First-principles data

Al2ZrO5 [Cmcm], -0.5% biaxial strain in the (001) plane; rigid-ion Morse (force field); volume: 11.2 Å³ per atom
LuSc3S4F4 [#107]; GGA-PBEsol (remark: doubtful); static k value: 21.0
CaMnCr4Se8 [#216], +1% uniaxial deformation along [111], cell otherwise fixed; PET-OMat-S (machine-learned potential); lowest zone-center optical phonon frequency (negative if imaginary): 74.71 cm-1
CuAg2Al [I4/mmm]; r²SCAN; calculated band-gap energy: 0.00 eV
Nb5Ru [P4/mmm]; PET-MAD-S 1.6 (machine-learned potential); B_0: 137 GPa
AgHg2AlSe4 [#121]; DD-r2SCANH+SOC; calculated band-gap energy: 0.95 eV
ZrRhCuSi2 [#119]; r²SCAN; room-temperature resistivity: 28.6 uOhm cm
TaNbAsP [#25], (001)-plane biaxial strain: -2%; r²SCAN; first-shell Ta bond distance (max.): 2.604 Å; lattice strain Δd/d_0 of the (001) planes: 1.973 %
Ra2LaMoO6 [#225]; r²SCAN (remark: without LO-TO splitting); highest-frequency Γ mode without LO–TO splitting: 751 cm-1
ZrSi5C4Ge2 [#156]; GGA-PBEsol; DOS within ~0.4 eV of E_F: 0.270 states/eV per atom
CuZrSe2 [#164], lattice parameters set to LiZrSe2 values; r2SCAN+D3(BJ); DOS within ~0.2 eV of E_F: 0.419 states/eV per atom; mean Fermi velocity ⟨v_F⟩: 5.012 10⁵ m/s
ZnVO3 [#63]; r2SCAN+D3(BJ)-ATM (remark: doubtful); electron effective mass: 1.88 mₑ
BaCaOSe [#186], lattice parameters set to BaCaOS values; r²SCAN; static k value: 8.8
Cu2InBSe4 [#82]; GGA-PBEsol; heat of formation: -0.24 eV/atom
LaSb2O4I [#123]; LDA; calculated band-gap energy: 0.52 eV
ZrPtZn [#189]; r²SCAN; volume: 17.4 Å³ per atom
MgSc2SnN4 [#121]; PET-OMat-S (machine-learned potential); volume: 14.6 Å³ per atom
Cd2Au3Si [#166], lattice parameters set to Cd2Ni3Si values; HSE; calculated band-gap energy: 0.00 eV
CsCl-type RhIn; GGA-PBEsol; DOS within ~0.4 eV of E_F: 0.510 states/eV per atom
zircon-type hafnium silicate, +1.5% strain applied along the [001] axis; PBEsol+SOC; elastic strain energy: 2.834 meV per atom; σ (uniaxial, tension positive): 5.552 GPa
InGa4BP6 [P3m1]; r2SCAN+D3(BJ); hole eff. mass (directional harmonic avg.): 0.302 mₑ
NbCdCl4 [#12]; r2SCAN+D3(BJ); DOS within ~0.2 eV of E_F: 0.223 states/eV per atom
InFeF6 [P-1], -1.5% uniaxial strain along [11-20], other dimensions held; PBEsol0; magnetic moment per atom: 0.00 μ_B/atom
AgCNS [R3m], +1% uniaxial strain along [1-100]; MACE-MPA-0 (machine-learned potential); elastic strain energy: -0.647 meV per atom; σ (uniaxial, tension positive): -0.118 GPa
Cs2TeI4Cl2 [#139]; GGA-PBEsol; average electronic part of the relative permittivity: 4.986; directionally averaged long-wavelength refractive index: 2.233
Ti2InS [#160]; SevenNet-l3i5 (machine-learned potential); B_0: 84 GPa
LiI (lithium iodide) [#164], +0.5% strain applied along the [1-100] axis; HSE06+D3; calculated lowest direct bandgap: 5.209 eV; elastic strain energy: 0.035 meV per atom; σ (uniaxial, tension positive): 0.060 GPa; vs lab value: unstrained LiI (NaCl structure, Fm-3m): band gap 6.1 eV
Pd2AsTe [#187]; r²SCAN; heat of formation: -0.30 eV/atom
Ag3Cu5 [#65]; SCAN (remark: doubtful: it includes the strain energy of another functional's geometry); heat of formation: 0.11 eV/atom
BaIr [#166], 4 GPa; HSE; calculated band-gap energy: 0.00 eV
rocksalt lead telluride [#225], +3.6% strain applied along the [111] axis; SevenNet-0 (machine-learned potential) (remark: without LO-TO splitting); highest-frequency Γ mode without LO–TO splitting: 47 cm-1; vs lab value: unstrained PbTe (rocksalt, Fm-3m): highest zone-centre phonon 25.81 cm⁻¹ (single crystal, 100 K, inelastic neutron scattering)
BaSrCdB2O6 [Cm]; r2SCAN+D3(BJ) (remark: doubtful); hole eff. mass (directional harmonic avg.): 1.417 mₑ